Calculated properties

Mn2TiGeC in Cmcm, no. 63 / DFT (r2SCAN) / bulk modulus B_0: 136 GPa
Ta2Ti4C5 in C2/m, no. 12 / DFT (r2SCAN) / bulk modulus B_0: 231 GPa
IrCr3S6 in R-3, no. 148 / DFT (r2SCAN) / bulk modulus B_0: 86 GPa
ordered CdTe0.5Se0.5 in R3m, no. 160 / r2SCAN+rVV10 / bulk modulus B_0: 47 GPa
Ga4Co8Fe3W in P4/mmm, no. 123 / DFT (r2SCAN) / bulk modulus B_0: 197 GPa
FeMnCuO4 in P4_122, no. 91 / DFT (r2SCAN) / bulk modulus B_0: 145 GPa
WTiC2 in P6_3/mmc, no. 194 / DFT (r2SCAN) / bulk modulus B_0: 331 GPa
Ga2FeLi in Fm-3m, no. 225 / DFT (r2SCAN) / bulk modulus B_0: 83 GPa
OsSbSe in P21/c / r2SCAN+rVV10 / bulk modulus B_0: 152 GPa
Cr2V2O10BP in C2, no. 5 / DFT (r2SCAN) / bulk modulus B_0: 211 GPa
LaTbMgGa in F-43m / DFT (r2SCAN) / bulk modulus B_0: 50 GPa
MoN in Pnma, no. 62, nonmagnetic calculation / DFT (r2SCAN) / bulk modulus B_0: 350 GPa; vs experiment: MoN (P63mc): bulk modulus 345 GPa (powder, synchrotron X-ray diffraction in a diamond anvil cell)
TaSb7Se13 in R3m, no. 160 / r2SCAN+rVV10 / bulk modulus B_0: 15 GPa
MnPt2B in Cmcm / DFT (r2SCAN) / bulk modulus B_0: 188 GPa
CuNdO3 in Pbcm, no. 57 / r2SCAN+U / bulk modulus B_0: 136 GPa
Ti3NbSe2 in P4mm / DFT (r2SCAN) / bulk modulus B_0: 48 GPa
Ba2Sr3B3O9Cl in C222_1, no. 20 / DFT (r2SCAN) / bulk modulus B_0: 73 GPa
CoN2 in Pa-3 / DFT (PBEsol) / bulk modulus B_0: 280 GPa; vs experiment: CoN2 (Pnnm): bulk modulus 216 GPa (in situ high-pressure X-ray diffraction)
CoNa2P2O7 in P-42_1m, no. 113 / r2SCAN+U+rVV10 / bulk modulus B_0: 60 GPa
TiFe3N4 in I-42m, no. 121 / DFT (r2SCAN) / bulk modulus B_0: 171 GPa
ordered NbAs0.5P0.5 in Pmn2_1, no. 31 / DFT (r2SCAN) / bulk modulus B_0: 152 GPa
VSCl in I4_1md, no. 109 / r2SCAN+rVV10 / bulk modulus B_0: 49 GPa
TiW3Fe4 in Im-3m / DFT (r2SCAN) / bulk modulus B_0: 180 GPa
In13P11S3 in P3, no. 143 / r2SCAN+rVV10 / bulk modulus B_0: 54 GPa